Computed values

| compound | symmetry | method | bulk modulus [GPa] | expt. |
|---|---|---|---|---|
| ZrNiAs | Pnma | r²SCAN | 171 | - |
| FeSi-type RuGe | - | r2SCAN+rVV10 | 195 | - |
| NiGe2 | Cmce | r²SCAN | 124 | - |
| Zn5In2S8 | #119 | DFT-LDA | 64 | - |
| ScGa8V7O24 | #164 | r2SCAN+U | 214 | - |
| Ba2P2S6 | P21/c | r²SCAN | 26 | - |
| CaCd2Sb2 | #164 | r2SCAN+rVV10 | 47 | - |
| Sr2Au3Ga2 | #63 | r²SCAN | 64 | - |
| Ni8GeSi7 | P-1 | r²SCAN | 176 | - |
| Ca3Ru2O7 | I4/mmm | r²SCAN | 168 | - |
| V2Rh5Si | #123 | r²SCAN | 262 | - |
| LaPd2B2C | #139 | r²SCAN | 167 | - |
| ordered Mg0.75Zn0.25Cr2F12 | #2 | r2SCAN+U+rVV10 | 26 | - |
| Ba3CuAu2 | Pnma | r2SCAN+rVV10 | 30 | - |
| MgIrO4 | #14 | r²SCAN | 167 | - |
| ordered MnGe0.0625Si0.9375O3 | #1 | r2SCAN+U | 91 | - |
| Cs5P2I2 | Cmce | r2SCAN+rVV10 | 13 | - |
| Mn3Co3Ga2 | #47 | r²SCAN | 100 | - |
| BaAlGe | #187 | r2SCAN+rVV10 | 50 | - |
| calcite-type TiBO3 | #167 | r2SCAN+rVV10 | 197 | - |
| CuCrO2 | R-3m | r2SCAN+U | 170 | bulk modulus = 156.7 GPa (powder, high-pressure X-ray diffraction) |
| Ti2VO5 | #63 | r2SCAN+U | 191 | - |
| Li5Sr3Cd2 | #65 | r2SCAN+rVV10 | 16 | - |
| Ba2Ta15O32 | R-3 | r²SCAN | 146 | - |
| GaSe | Pnnm | r²SCAN | 38 | GaSe (P-6m2): bulk modulus = 35.5 GPa (synchrotron X-ray diffraction in a diamond anvil cell) |
| CuHg2Te3 | #44 | r²SCAN | 46 | - |
| ScNbSb | I4/mmm | r2SCAN+rVV10 | 115 | - |
| GaTi2F9 | #164 | r²SCAN | 112 | - |
| Mg2Cd2Te3Se | C2 | r2SCAN+rVV10 | 43 | - |
| Zr5InPb3 | P63/mcm | r²SCAN | 104 | - |
| In2BiP | #122 | r²SCAN | 49 | - |
| ordered MgSe0.75S0.25 | #25 | r2SCAN+rVV10 | 53 | - |